## HfGeZrTiO8 in P2
GGA-PBE results
average ε∞: 4.820
polarization-averaged long-wavelength refractive index: 2.195

## A-type Lu2O3
r²SCAN results
average ε∞: 4.227
polarization-averaged long-wavelength refractive index: 2.056
optical birefringence (extraordinary minus ordinary): -0.046
experiment: Lu2O3 (Ia-3): electronic permittivity 4, refractive index 1.9349 (at 589 nm)

## ordered Cs0.5Rb0.5CdF3 in Fm-3m
GGA-PBE results
average ε∞: 2.491
polarization-averaged long-wavelength refractive index: 1.578
optical birefringence (extraordinary minus ordinary): 0.000

## ordered Ga0.5AlIn0.5O3 in R3
GGA-PBEsol results
average ε∞: 3.952
polarization-averaged long-wavelength refractive index: 1.988
optical birefringence (extraordinary minus ordinary): -0.045

## BaPbTi2O6 in R3m
GGA-PBE results
average ε∞: 6.383
polarization-averaged long-wavelength refractive index: 2.526
optical birefringence (extraordinary minus ordinary): -0.193

## ordered CdSe0.5S0.5 in P-4m2
GGA-PBEsol results
remark: doubtful
average ε∞: 7.816
polarization-averaged long-wavelength refractive index: 2.796
experiment: CdSe0.5S0.5 (alloy, P63mc): refractive index 2.35 (film, transmission)

## ordered Sn0.5Ge0.5S1.5Se0.5 in P1
r²SCAN results
average ε∞: 5.486
polarization-averaged long-wavelength refractive index: 2.342

## ordered Zr0.25Ti0.75O2 in I-42m
GGA-PBE results
average ε∞: 7.067